{"formula": "TiSiSb (001)", "sg": "P4/nmm", "case": "slab: large", "xc": "RPBE", "adsorption energy of O by RPBE [eV]": 0.09}
{"formula": "chalcopyrite CdSiAs2", "xc": "HSEsol", "formation energy [eV/atom]": -0.19, "measured": "formation enthalpy -74.5 kJ/mol"}
{"formula": "Ba9MnSn8Ge9", "sg": "R3m", "xc": "DFT (r2SCAN)", "density [g/cm³]": 5.61, "energy above competing phases [meV/atom]": 43, "cohesive energy [eV/atom]": 3.66}
{"formula": "KPd4Se2Cl4 (001)", "sg": "P-42m", "case": "slab: large", "xc": "BEEF-vdW, on RPBE's structures", "remark": "relaxed again to a volume 11% larger than its try's", "adsorption energy of O by BEEF-vdW [eV]": 3.57, "adsorption energy of OOH by BEEF-vdW [eV]": 4.31, "adsorption energy of O less that of OOH by BEEF-vdW [eV]": -0.74}
{"formula": "Bi3GaO6", "sg": "Cmc2_1", "xc": "DFT (r2SCAN)", "formation energy [eV/atom]": -1.43}
{"formula": "BeAl2SiN4", "sg": "Pmn2_1", "xc": "DFT (r2SCAN)", "density-of-states mass of the electrons [mₑ]": 0.98, "density-of-states mass of the holes [mₑ]": 1.87, "electrons' least distance to the next band, among the states near their edge [eV]": 0.31, "electron mass in the lightest direction [mₑ]": 0.48, "electron mass in the heaviest direction [mₑ]": 0.64, "distance from the electrons' edge to the other spin's [eV]": 0.00}
{"formula": "ZnAl2SiP4", "sg": "I-42m", "xc": "derived from HSE06, and from the study of doping limits (r2SCAN, against HSE06's band edges)", "span between the two doping limits [eV]": 1.41}
{"formula": "LuPa3N4 (01-15)", "sg": "R-3m", "xc": "DFT (r2SCAN)", "work function [eV]": 2.26}
{"formula": "CaBi7V8O32", "sg": "P1", "xc": "DFT (r2SCAN)", "net magnetic moment [μB/atom]": 0.00}
{"formula": "Cd5Zn(SH)S5Cl", "sg": "Pmn2_1", "xc": "r2SCAN+rVV10", "volume [Å³/atom]": 23.2}
{"formula": "Cd15Ga16GeO16N16", "sg": "P1", "xc": "hybrid DFT (HSE06)", "volume [Å³/atom]": 13.4}
{"formula": "RuIn3", "sg": "P4_2/mnm", "xc": "DFT (r2SCAN)", "net magnetic moment [μB/atom]": 0.00}
{"formula": "SrSmCuS3", "sg": "Pnma", "xc": "DFT (r2SCAN)", "formation energy [eV/atom]": -1.94}
{"formula": "ilmenite CdSnO3", "sg": "R-3", "xc": "hybrid DFT (HSE06)", "computed least direct gap [eV]": 2.91, "computed band gap with spin-orbit coupling [eV]": 2.84, "density [g/cm³]": 7.14, "energy above competing phases [meV/atom]": 5, "measured": "band gap 3.07 eV (ilmenite); CdSnO3 (perovskite type, Pnma): density 7.615 g/cm³ (X-ray cell volume)"}
{"formula": "TaMoO4", "sg": "P-421m", "xc": "hybrid DFT (HSE06)", "computed least direct gap [eV]": 2.08, "density [g/cm³]": 7.99}
{"formula": "Rb6K2Na3InAl4F24", "sg": "Cm", "xc": "hybrid DFT (HSE06)", "computed band gap [eV]": 6.27}
{"formula": "TaMn2Al5", "sg": "I4/mmm", "xc": "DFT (r2SCAN)", "density [g/cm³]": 6.09, "cohesive energy [eV/atom]": 4.36, "states at Fermi level [per eV per atom]": 0.51}
{"formula": "CsRb(SH)(SeH)", "sg": "P2_1", "xc": "r2SCAN+rVV10", "volume [Å³/atom]": 28.7}
{"formula": "SrAl3Ge", "sg": "P4/mmm", "xc": "DFT (r2SCAN)", "bulk modulus [GPa]": 52}
{"formula": "Ru2Si2O9", "sg": "Cm", "xc": "r2SCAN+rVV10", "computed band gap [eV]": 0.88}
{"formula": "SrBiMgSbO6", "sg": "R3", "xc": "hybrid DFT (HSE06)", "computed band gap [eV]": 4.32}
{"formula": "Ba5As3", "sg": "P6_3/mcm", "xc": "hybrid DFT (HSE06)", "computed least direct gap [eV]": 0.71}
{"formula": "LiScZr15O31", "sg": "P1", "case": "(100) surface", "xc": "DFT (r2SCAN)", "remark": "may be polar", "surface energy [J/m2]": 1.12}
{"formula": "VO(AsO4)", "sg": "P4/nmm", "xc": "r2SCAN+rVV10", "volume [Å³/atom]": 12.2, "measured": "VO(AsO4) (P21/c): volume 11.92 Å³/atom (298 K, diffraction)"}